Rb<sub>4</sub>Pd<sub>3</sub>Ni<sub>3</sub>S<sub>8</sub> (space group C2, monoclinic) was studied in DFT (PBE) (remark: doubtful), where its hole mass (harmonic mean over directions) equals 3.390 m_e.
Within DFT (PBEsol), LaZn (space group Pm-3m) is found to have a bulk modulus of 53 GPa.
An isolated sheet of GeSe (-1.5% biaxial strain in its plane) was studied in AM05, where its electron affinity equals 3.38 eV.
Within DFT (PBEsol), La2MoN2O2 (space group P-6m2) (at 1.5 GPa) is found to have a density of states within about 0.2 eV of the Fermi level of 0.297 states/eV per atom and a largest spin moment on one atom of 0.790 μB.
MgZn5S6 (space group P3m1) was studied in PET-OMat-S (machine-learned potential), where its volume equals 20.7 Å³ per atom.
Within DFT-LDA, Cs<sub>2</sub>PdBr<sub>3</sub>Cl (space group Amm2, orthorhombic) is found to have a calculated smallest direct gap of 1.422 eV.
Within RPBE, InGa2AlSe6 (space group Cm) is found to have a calculated smallest direct gap of 0.824 eV.
wurtzite AlN (space group P6<sub>3</sub>mc, hexagonal) was studied in DFT-LDA, where its volume equals 10.2 Å³ per atom. When it is measured, the volume is 10.43 Å³/atom (diffraction).
Within BLYP+D3(BJ), Ba<sub>2</sub>MgF<sub>6</sub> (space group P-3m1, trigonal) is found to have a hole mass (harmonic mean over directions) of 7.135 m_e.
Fe<sub>4</sub>AsP (space group P4mm, tetragonal) was studied in DFT (PBEsol), where its lattice constant a equals 3.491 Å, its lattice constant c equals 5.683 Å, its density equals 7.896 g/cm³, its mean distance to the nearest neighbour equals 2.247 Å, its shortest distance from Fe to its first shell of neighbours equals 2.219 Å and its longest distance from Fe to its first shell of neighbours equals 2.710 Å.
Within PET-OMat-S (machine-learned potential), Al<sub>3</sub>In<sub>2</sub>N<sub>5</sub> (space group R-3m, rhombohedral) is found to have an energy of formation of -0.51 eV per atom.
Ti<sub>3</sub>Ag (space group Pm-3m, cubic) was studied in PET-OMat-S (machine-learned potential), where its volume equals 17.2 Å³ per atom. Experiment gives Ti3Ag (P4/mmm) a volume of 17.31 Å³/atom (diffraction).